Simulation summary

[DFT (r2SCAN)] Pt2In3 [P-3m1], (01-11) surface: work function = 4.26 eV
[DFT (r2SCAN)] Th2O2S(10-12) surface [P-3m1]: work function = 2.96 eV
[r2SCAN+rVV10] TaFeP(112) surface [Pnma], spin-paired calculation: work function = 4.49 eV
[DFT (r2SCAN)] Pd2Cu(051) surface [Immm]: work function = 5.00 eV
[DFT (PBEsol)] HgZr4N3 [P63/mmc], (0001) surface: work function = 4.03 eV
[DFT (r2SCAN)] VZn(001) surface [Cmme]: work function = 5.04 eV
[r2SCAN+rVV10] Ca3Pd12Ag(111) surface [Im-3m]: work function = 4.01 eV
[DFT (r2SCAN)] ScMo2N4(210) surface [Pnnm]: work function = 4.75 eV
[r2SCAN+rVV10] Sc5C2N2(0001) surface [R-3m]: work function = 4.03 eV
[r2SCAN+D4] La6C2As5H6(0001) surface [R-3m]: work function = 2.24 eV
[DFT (r2SCAN)] Mn2Pd5I(001) surface [P-4m2]: work function = 4.62 eV
[DFT (r2SCAN)] CoNi2(01-12) surface [P-3m1]: work function = 4.66 eV
[DFT (r2SCAN)] Ac3Cu4Si4 [P-4m2], (111) surface: work function = 3.29 eV
[DFT (r2SCAN)] half-Heusler LiInSn(210) surface: work function = 3.88 eV
[DFT (PBEsol)] Hg3Ti6N4(0001) surface [R-3m]: work function = 4.61 eV
[DFT (PBEsol)] Mg2Zr3N5 [Immm], (013) surface: work function = 2.35 eV
[DFT (r2SCAN)] Ti2TcFe(211) surface [P4/mmm]: work function = 4.05 eV
[DFT (r2SCAN)] LaPd3Si(110) surface [P4mm]: work function = 3.97 eV
[DFT (r2SCAN)] V2W(10-10) surface [P-3m1]: work function = 3.90 eV
[DFT (r2SCAN)] TaIrAs(110) surface [Pnma]: work function = 4.77 eV
[DFT (r2SCAN)] TaPt2(130) surface [Cmcm]: work function = 4.93 eV
[DFT (r2SCAN)] CsCl-type MgRh(110) surface [Pm-3m]: work function = 4.32 eV
[DFT (r2SCAN)] CoPtP(012) surface [Pnma], spin-paired calculation: work function = 4.98 eV
[r2SCAN+rVV10] Ta2ReP [I-42m], (110) surface: work function = 4.22 eV
[DFT (r2SCAN)] Y3Sc7O14(100) surface [Amm2]: work function = 3.46 eV
[DFT (r2SCAN)] Ba4Cu5Ag(001) surface [P21/m]: work function = 2.37 eV
[DFT (r2SCAN)] L12 TiPt3(211) surface [Pm-3m]: work function = 4.95 eV [measured: TiPt3 (Pm-3m): work function 5.02 eV (single crystal, (111) face, ultraviolet photoelectron spectroscopy)]
[DFT (r2SCAN)] ReCoB(011) surface [Pnma], spin-paired calculation: work function = 5.20 eV
[DFT (r2SCAN)] HfVP(101) surface [Pnma]: work function = 3.66 eV
[DFT (r2SCAN)] LuMo3 [P4/nmm], (001) surface: work function = 3.02 eV
[DFT (r2SCAN)] Zr3Ni(001) surface [Cmcm], spin-paired calculation: work function = 3.04 eV
[DFT (r2SCAN)] Zr6C5As2(0001) surface [P-3m1]: work function = 5.88 eV